| Compound | Symmetry | Case | observed | Functional | Remark | top zone-centre optical mode [cm⁻¹] |
|---|---|---|---|---|---|---|
| AlCuTi | F4̄3m | - | - | LDA | without LO-TO splitting | 321 |
| B2 RbCl | - | fixed CsCl cell | RbCl (Fm-3m): highest zone-centre phonon = 118 cm⁻¹ (film, far-infrared transmission) | PBE | without LO-TO splitting | 36 |
| AlB₂N₃ | I4̄m2 | (100) in-plane biaxial strain of +0.5% | - | PBEsol | without LO-TO splitting | 1097 |
| AlB2-type ScB₂ | - | - | - | PET-OMAD-S (machine-learned potential) | without LO-TO splitting | 766 |
| Hg₂Y | P6/mmm | - | - | PBEsol | without LO-TO splitting | 137 |
| B2 AgMg | Pm3̄m | - | - | r2SCAN | without LO-TO splitting | 205 |
| cubic Mg₂Si | - | (110) in-plane biaxial strain of +1% | unstrained Mg2Si (Fm-3m): highest zone-centre phonon = 267 cm⁻¹ (at 300 K) | PBEsol | without LO-TO splitting | 281 |
| rock salt ScN | - | (001) in-plane biaxial strain of +0.75% | ScN (Fm-3m): highest zone-centre phonon = 340.7 cm⁻¹ (film, spectroscopic ellipsometry) | WC | without LO-TO splitting | 321 |